crystal	space group	case	lab value	functional	remark	result
Pd3Ga7	Im-3m	-	-	r2SCAN	doubtful	density of states within about 0.4 eV of the Fermi level 0.258 states/eV per atom
Mg2SbP3	Cmc21	-	-	PBEsol+D3(BJ)	-	volume 24.3 Å³ per atom
C2Sc	C2/c	-	-	HSE12s	-	density of states within about 0.2 eV of the Fermi level 0.227 states/eV per atom
C26H8F4N4S2	P21/c	at 1.5 GPa	C26H8F4N4S2 (P21/c): a = 7.963, b = 7.062, c = 19.111 Å (on the paper's own axes)	HSE06+D3	-	lattice constant a 7.725 Å; lattice constant b 6.770 Å; lattice constant c 18.43 Å; density 1.802 g/cm³; mean distance to the nearest neighbour 1.237 Å; shortest distance from N to its first shell of neighbours 1.155 Å